DFT results

| Crystal | Symmetry | Case | experimental value | Theory | Remark | top zone-centre optical mode [cm^-1] |
|---|---|---|---|---|---|---|
| Y3Ru2Ni | P4/mmm | +1% biaxial strain in the (110) plane | - | SevenNet-0 (machine-learned potential) | without LO-TO splitting | 189 |
| Zn2Pt2YSr | No. 164 | - | - | PET-OMat-S (machine-learned potential) | without LO-TO splitting | 191 |
| Bi2Sr2Ba | No. 164 | - | - | DFT (PBEsol) | without LO-TO splitting | 118 |
| Ni4RhTa | No. 216 | (001) in-plane biaxial strain of +0.75% | - | r2SCAN meta-GGA | without LO-TO splitting | 426 |
| Cd2BeS3 | No. 119 | - | - | r2SCAN meta-GGA | without LO-TO splitting | 521 |
| TlKRb2I4 | No. 10 | - | - | MACE-MPA-0 (machine-learned potential) | without LO-TO splitting | 100 |
| orthorhombic InYO3 | - | [001]–[010] shear strain: +1.5% | unstrained InYO3 (P63cm): highest zone-centre phonon = 611 cm⁻¹ (powder, 295 K, Raman) | DFT (PBEsol) | without LO-TO splitting | 613 |
| MoV5 | No. 164 | (0001) in-plane biaxial strain of +1.2% | - | DFT (PBEsol) | without LO-TO splitting | 287 |